First-principles data

MgCdTe2 (R3m), (11-20) surface, 4.6 Å film by CHGNet 0.3.0 (machine-learned potential) => surface formation energy 0.15 J/m^2
WC (Fm-3m) by LDA => near-Fermi-level density of states (DOS, window half-width ≈ 0.4 eV) 0.513 states/eV per atom
rock-salt RbH (Fm-3m), (110) surface, 12.6 Å film by HSE06@PBE => VBM depth below vacuum 3.89 eV
trigonal Zr4Nb2C3N3 (#164), P at the C position (next to 6 Zr), 16.7% P substitution by LDA (VWN) => near-Fermi-level density of states (DOS, window half-width ≈ 0.4 eV) 0.321 states/eV per atom
orthorhombic stannous oxide (#31), atomically thin sheet, layer number N = 1 by rev-vdW-DF2 => computed E_gap 2.56 eV; vs lab value: SnO (P4/nmm): optical gap = 4.2 eV (nanostructure, 1 layer, electron energy-loss onset)
monoclinic SrCaCd4Sb4 (#12) by AM05 => alloy formation enthalpy from the P-3m1 parent compounds CaCd2Sb2 and SrCd2Sb2 3.559 meV atom⁻¹
Sc2CSe (R3m), (11-20) surface, 11.4 Å film by PBE0 => VBM depth below vacuum 4.16 eV
half-Heusler TaFeSb, neutral vacant Fe site, 24 atoms per supercell, pure elements as reference by SevenNet-l3i5 (machine-learned potential) => E_form 1.92 eV
beta-trisilicon tetranitride (#176), Ge at the N position (site 1 of 2), substituted fraction x = 1/16 by PBEsol => computed largest Eg near the Fermi energy 2.389 eV, computed gap between the highest occupied and lowest unoccupied levels 0.000 eV; vs lab value: undoped Si3N4 (amorphous): band gap = 5.0 eV (298 K)
trigonal RuCoNiGe6 (#156) by PBE => length of lattice vector a 4.069 Å, c lattice constant 10.13 Å
orthorhombic TiW2HfSi4 (#25), neutral Ti antisite on the Hf site, 32 atoms per supercell, pure elements as reference by PET-MAD-S 1.6 (machine-learned potential) (remark: doubtful: it relaxed to a cell whose proportions differ from the given one's by over 8%) => E_form -0.03 eV
PdPt2Co3O6 (C2/m), (010) surface, 8.4 Å film by LDA => magnetization M 0.14 μB per atom
AgCuI2 (P3m1) by MACE-MPA-0 (machine-learned potential) => volume 32.0 Å³/atom
monoclinic sodium metaantimonite (001) surface (#15), t_film = 6.6 Å by TPSS (remark: doubtful: it includes the strain energy of another functional's geometry) => surface formation energy 0.41 J/m^2
alpha-gallia (0001) surface, t_film = 13.4 Å by PBE (remark: doubtful: it includes the strain energy of another functional's geometry) => surface formation energy 1.56 J/m^2
triclinic AuSn2Sb2 (#2), neutral interstitial Au, 30 atoms per supercell, pure elements as reference by r²SCAN+D3(BJ) (remark: doubtful: it includes the strain energy of another functional's geometry) => E_form 0.75 eV
monoclinic Cr2TiS4 (001) surface (#12), t_film = 5.3 Å by PBEsol => surface formation energy 0.40 J/m^2
indium(II) telluride-II by PBEsol => volume 29.2 Å³/atom; vs lab value: volume = 29.22 Å³/atom (diffraction)
Cu2ClBr (Pmc21), (010) surface, 19.9 Å film by PBE => VBM depth below vacuum 5.00 eV
orthorhombic FePtNi2 (#47) by LDA => magnetization M 1.04 μB per atom
tetragonal MgZnTe2 (#115) by PBE+D3 => conduction-band effective mass 0.13 mₑ
cubic lead dichloride (110) surface (#225), t_film = 12.2 Å by r2SCAN => computed minimum direct band gap 3.817 eV; vs lab value: bulk PbCl2 (orthorhombic, Pnma): band gap = 4.86 eV (5 K, from n=1 and n=2 excitons, assumed hydrogenic, exciton series)
rutile stannic oxide, biaxially strained by +3% in the (001) plane by LDA (remark: doubtful) => c lattice constant 3.110 Å; vs lab value: unstrained SnO2 (P42/mnm): a = 4.74, c = 3.187 Å (powder, room-temperature XRD)
orthorhombic Ir2Pd3 (001) surface (#71), t_film = 20.3 Å by MACE-MPA-0 (machine-learned potential) => surface formation energy 1.75 J/m^2
rhombohedral ScAlGa2S6 (#146) by HSE06 => computed E_gap 2.28 eV
Ga3Al3P2As4 (P3m1), Mg substituting for Al (next to 1 As and 3 P), 1 in 9 by PBE (remark: doubtful: it includes the strain energy of another functional's geometry) => energy of substitution 0.56 eV
chromium(III) bromide, atomically thin sheet by WC => computed E_gap 1.51 eV
hexagonal titanium monocarbide (10-10) surface (#194), t_film = 6.2 Å by PBEsol => near-Fermi-level density of states (DOS, window half-width ≈ 0.2 eV) 0.162 states/eV per atom
trigonal germanium(IV) nitride (#159), O at the N position (site 1 of 4), substituted fraction x = 1/16 by PBE (remark: doubtful: it includes the strain energy of another functional's geometry) => energy of substitution -0.62 eV
trigonal Al2GaP2As (11-20) surface (#156), t_film = 5.9 Å by LDA => VBM depth below vacuum 5.67 eV
rhombohedral RbO3Cl (#160) by PBE => length of lattice vector a 6.062 Å, c lattice constant 9.345 Å, density ρ 2.830 g/cm3, average distance from each atom to its closest neighbor 1.827 Å, closest atom–atom distance 1.519 Å; vs lab value: a = 6.092, c = 8.173 Å (KBrO3 type), density = 3.19 g/cm³ (given as specific gravity)
trigonal InAlN2 (#156), Cd at the In position (site 3 of 3), 11.1% Cd substitution by PBEsol (remark: doubtful) => total magnetization of the cell 0.247 Bohr magnetons, highest spin magnetic moment among all atomic sites 0.033 Bohr magnetons